[BLYP] Ba2GeS3 (C2/c): computed direct gap Eg,dir = 2.392 eV
[HSE06+D3] cinnabar (HgS), under +3% shear between [1-100] and [11-20]: computed bandgap energy = 2.55 eV [measured: unstrained HgS (hexagonal, P3121): band gap 2.0 eV (300 K)]
[PET-MAD-S 1.6+D3(BJ) (machine-learned potential)] Fr4K2ICl5 (P-3m1), at 6 GPa (remark: doubtful: it relaxed to a cell whose proportions differ from the given one's by over 8%): atomic volume = 32.2 A^3/atom
[r2SCAN] CaSn2Te3 (P-3m1), -1% biaxial strain in the (0001) plane: hole effective mass mh* harmonically averaged over directions = 0.123 m_0, strain-induced change in total energy = 1.405 meV atom⁻¹, average of the two in-plane principal stresses (tension taken as positive) = -0.675 GPa
[PBEsol] BaGa4O7 (Pmn21, #31), +1% isotropic strain within the (001) plane: electron effective mass m* = 0.33 m_0
[PBEsol] Sc8Si4TeSe3 (R-3m, #166): G_Hill = 42.10 GPa, isotropic Young's modulus in the Voigt–Reuss–Hill (VRH) scheme = 107.5 GPa, C11 = 126.0 GPa, C12 = 49.46 GPa, C13 = 60.26 GPa, C33 = 129.2 GPa
[optPBE-vdW] ZrTaSnSe6 (Cm, #8): formation energy = -0.82 eV per atom
[r2SCAN] BaCaMg4P4 (Cmmm, #65): computed bandgap energy = 0.99 eV
[PBEsol] TlSrF3 (Pm-3m, #221), at the lattice parameters of TlYbF3: 50th-percentile optical transition energy = 7.835 eV
[PBEsol] ordered NaBr0.5I0.5, free-standing 2D crystal, at the lattice parameters of Ag2BrI: computed bandgap energy = 3.14 eV
[r2SCAN] Ru3AlCo3 (R3m, #160), uniaxial strain ∥ [0001]: -2.4% (remark: not the ground state): average DOS within approximately ±0.2 eV of the Fermi level = 0.825 states/eV per atom, degree of spin polarisation around EF = -25.26 %, maximum site-projected spin moment = 2.082 Bohr magnetons
[BEEF-vdW] Ta4VCo5 (P4/mmm) (remark: doubtful): net magnetic moment μ = 0.00 Bohr magnetons per atom
[r2SCAN] TaCoSi (P4/nmm): power reflection coefficient at 589 nm = 47.34 %, n(589 nm) = 3.699, k (589 nm) = 2.453, n(193 nm) = 1.277, k (193 nm) = 2.663
[PBEsol] CuMnO2 (P-1, #2): electron effective mass m* = 0.83 m_0
[TASK] C10H34N4Rb2O22P4 (P-1) (remark: doubtful): hole effective mass mh* harmonically averaged over directions = 8.133 m_0
[vdW-DF-cx] C4H12I4N2 (P-1, #2), 8 GPa: atomic volume = 10.6 A^3/atom [measured: C4H12I4N2 (P-1) at ambient pressure: volume 14.74 Å³/atom (295 K, diffraction)]
[PET-OMat-S (machine-learned potential)] V10CuAu (C2/m, #12), under +1.5% shear between [010] and [100]: strain-induced change in total energy = 0.594 meV atom⁻¹, shear stress τ = 0.956 GPa
[PET-OMat-S (machine-learned potential)] CaRuCoO6 (P-31m): G_Hill = 33.49 GPa, isotropic Young's modulus in the Voigt–Reuss–Hill (VRH) scheme = 88.91 GPa, C11 = 170.6 GPa, C12 = 91.40 GPa, C13 = 53.58 GPa, C33 = 92.14 GPa
[PET-OMat-S (machine-learned potential)] TaRh2Al5 (I4/mmm): C44 = 90.59 GPa, polycrystalline Poisson's ratio ν (Hill average) = 0.267, longitudinal wave speed cL in a polycrystal = 5.851 km/s, polycrystalline shear wave velocity = 3.298 km/s, ΘD (elastic) = 442.9 K
[PBEsol] SrGeBr6 (Fm-3m, #225): formation energy = -1.05 eV per atom
[PBEsol] Sc3Ru4Zn (R-3m, #166) (remark: doubtful): lattice parameter c = 21.61 Å
[r2SCAN] cubic LaCuO3: bulk modulus B = 193 GPa
[HSE06+D3(BJ)] Nb2CSe2 (R-3m, #166), initialized in the R-3m phase: atomic volume = 16.2 A^3/atom
[SCAN] Sc3BN4 (Imm2, #44): electron effective mass m* = 0.45 m_0
[PBEsol] LaScO3 (P3m1), on the lattice of LaYO3: static relative permittivity = 29.5 [measured: unstrained LaScO3 (Pnma): static permittivity 30 (298 K)]
[PBEsol] PdPtCoTe6 (P312, #149): average DOS within approximately ±0.2 eV of the Fermi level = 0.372 states/eV per atom
[MACE-MPA-0 (machine-learned potential)] In2AlSb3 (I4/mmm, #139), +3% strain along [110], no Poisson relaxation: strain-induced change in total energy = 7.350 meV atom⁻¹, uniaxial stress σ (positive in tension) = 2.710 GPa
[LDA] LuTe (P-6m2, #187), at the lattice parameters of HfTe: computed bandgap energy = 0.00 eV
[r2SCAN] YGeTaO6 (P42nm): ΘD (elastic) = 553.9 K
[vdW-DF-cx] MgCdZn2O4 (Cmmm, #65) (remark: doubtful): hole effective mass mh* harmonically averaged over directions = 0.822 m_0
[SevenNet-0 (machine-learned potential)] CsScCdF6 (P312, #149): formation energy = -3.12 eV per atom
[MACE-MPA-0 (machine-learned potential)] BaSr2Sc4O9 (R-3m) (remark: without LO-TO splitting): ω_max(Γ) = 720 1/cm